{"formula": "Al2Au2Zn (010) surface", "sg": "Pmmn, No. 59", "case": "film thickness 8.7 Å", "xc": "r²SCAN+D3(BJ)", "E_vac − E_F [eV]": 4.53}
{"formula": "CaY3Ag4", "sg": "P4/mmm", "xc": "HISS", "DOS within ~0.4 eV of E_F [states/eV per atom]": 0.583}
{"formula": "Fr2KCl3", "sg": "P-3m1", "xc": "DFT-PBEsol", "second-order elastic constant C44 [GPa]": 11.84, "Poisson's ratio ν_H in the Hill approximation": 0.302, "speed of sound (longitudinal, polycrystalline) [km/s]": 2.398, "polycrystalline transverse sound velocity [km/s]": 1.276, "Θ_D (elastic) [K]": 125.4}
{"formula": "Ca2CoNi3P4", "sg": "P-4m2", "case": "neutral Ca-on-Co antisite, 40-atom cell", "xc": "DFT-PBEsol", "remark": "doubtful", "net spin magnetisation per cell [μB]": 1.449}
{"formula": "BaPdRhSb2", "sg": "P4/nmm, No. 129", "xc": "optB86b-vdW", "DOS within ~0.2 eV of E_F [states/eV per atom]": 0.578}
{"formula": "I6NbV", "sg": "P-31m, No. 162", "case": "neutral vanadium interstitial, 24-atom simulation cell, with respect to the elemental phases", "xc": "HSE06+D3(BJ)", "remark": "doubtful: it includes the strain energy of another functional's geometry", "ΔE_f [eV]": -1.50}
{"formula": "Ir2SbSnSr", "sg": "P4/nmm, No. 129", "xc": "PET-OMAD-S (machine-learned potential)", "second-order elastic constant C44 [GPa]": 38.31, "Poisson's ratio ν_H in the Hill approximation": 0.359}
{"formula": "FeCo3", "sg": "I4/mmm", "xc": "DFT (r2SCAN)", "remark": "without LO-TO splitting", "ω_max(Γ) [1/cm]": 316}
{"formula": "LiNbO3-type ZnSnO3", "sg": "R3c", "case": "Nb substituting for Sn, 25% Nb", "xc": "optB88-vdW", "remark": "doubtful: the moment doesn't fit the electron count, so bands are partly filled on this k-mesh", "net spin magnetisation per cell [μB]": 0.871, "maximum atom-resolved spin moment [μB]": 0.472}
{"formula": "scheelite-type CaMoO4", "sg": "I4_1/a, No. 88", "case": "Pd_Mo center, 1/4 substitution", "xc": "DFT (r2SCAN)", "calculated largest gap near E_F [eV]": 1.895, "calculated E_gap (HOMO-LUMO) [eV]": 1.023, "measured": "undoped CaMoO4 (I41/a): band gap 3.87 eV (powder, optical band gap)"}
{"formula": "Nb5Mo", "sg": "Cmmm", "xc": "LDA (VWN)", "DOS within ~0.2 eV of E_F [states/eV per atom]": 1.155}
{"formula": "Ba4SrInAl5", "sg": "P-6m2", "case": "Y substituting for Ba (14-fold site), 1 in 12", "xc": "DFT (r2SCAN)", "remark": "doubtful", "substitution energy [eV]": -0.20}
{"formula": "Al4CuNi2", "sg": "R3m, No. 160", "case": "neutral V_Ni center (next to 6 Al and 6 Ni), 28-atom simulation cell, with respect to the elemental phases", "xc": "DFT (LDA)", "remark": "doubtful: it includes the strain energy of another functional's geometry", "ΔE_f [eV]": 1.68}
{"formula": "AlAs3GaIn", "sg": "P3m1, No. 156", "case": "neutral V_As center (next to 3 Al and 1 In), 24-atom supercell", "xc": "r²SCAN+D3(BJ)", "remark": "doubtful: the moment doesn't fit the electron count, so bands are partly filled on this k-mesh", "net spin magnetisation per cell [μB]": 0.778, "maximum atom-resolved spin moment [μB]": 0.049}
{"formula": "Ag2Se3STa2O14", "sg": "Pm", "xc": "HSE06+D3", "calculated E_g [eV]": 3.78}
{"formula": "L12 Ir3V", "case": "Cd_V center, 1/8 substitution", "xc": "DFT (r2SCAN)", "DOS within ~0.4 eV of E_F [states/eV per atom]": 0.601}